{"formula": "Mn-Fe-Co-Ni compound MnFe8Co3Ni4", "sg": "No. 99", "xc": "PBEsol", "remark": "doubtful", "volume per atom [Å³/atom]": 10.6}
{"formula": "Na3LiO4", "sg": "Amm2", "xc": "vdW-DF3-opt2", "volume per atom [Å³/atom]": 13.9}
{"formula": "Ti-Ni-Al compound TiNi4Al5", "sg": "No. 123", "case": "biaxial ε_∥ = -1%, (001) plane", "xc": "TPSS", "volume per atom [Å³/atom]": 12.5}
{"formula": "CuNi2Sn", "sg": "P4/mmm", "lab value": "CuNi2Sn (Fm-3m): volume = 13.05 Å³/atom (diffraction)", "xc": "PBEsol", "volume per atom [Å³/atom]": 12.8}
{"formula": "ordered In0.8Al0.2As0.6Sb0.4", "sg": "No. 44", "xc": "MACE-MPA-0 (machine-learned potential)", "volume per atom [Å³/atom]": 30.8}
{"formula": "ordered PbS0.25Se0.5Te0.25", "sg": "No. 22", "case": "biaxial ε_∥ = +3%, (110) plane", "xc": "GFN1-xTB (tight binding)", "volume per atom [Å³/atom]": 27.4}
{"formula": "Ge2SnS2Te", "sg": "No. 139", "xc": "r²SCAN", "volume per atom [Å³/atom]": 24.8}
{"formula": "copper bismuth oxide Cu3BiO6", "sg": "No. 65", "xc": "r²SCAN", "volume per atom [Å³/atom]": 11.2}
{"formula": "reidite (ZrSiO4)", "sg": "I41/a", "lab value": "volume = 10.09 Å³/atom (diffraction)", "xc": "CHGNet 0.3.0 (machine-learned potential)", "volume per atom [Å³/atom]": 10.2}
{"formula": "Sc5Cu4Al", "sg": "P4/mmm", "case": "+1.5% uniaxial strain along [100]", "xc": "PBEsol", "volume per atom [Å³/atom]": 17.1}
{"formula": "MoPt3", "sg": "Pm-3m", "case": "-0.75% biaxial strain in the (001) plane", "xc": "AM05", "volume per atom [Å³/atom]": 14.8}
{"formula": "Na2H4InO4Cl", "sg": "No. 129", "xc": "HSE06", "volume per atom [Å³/atom]": 13.4}
{"formula": "ordered Ga0.75Al0.25As", "sg": "No. 156", "xc": "PBEsol", "volume per atom [Å³/atom]": 22.8}
{"formula": "C2N2S", "sg": "No. 64", "lab value": "C2N2S (Pbca): volume = 18.88 Å³/atom (diffraction)", "xc": "r2SCAN+D4", "volume per atom [Å³/atom]": 19.6}
{"formula": "indium gallium aluminum phosphide In3GaAl3P7", "sg": "No. 160", "xc": "MACE-MPA-0 (machine-learned potential)", "volume per atom [Å³/atom]": 23.2}
{"formula": "ordered Hg0.5Cd0.5S0.5Te0.5", "sg": "No. 160", "xc": "PET-MAD-S 1.6 (machine-learned potential)", "volume per atom [Å³/atom]": 30.4}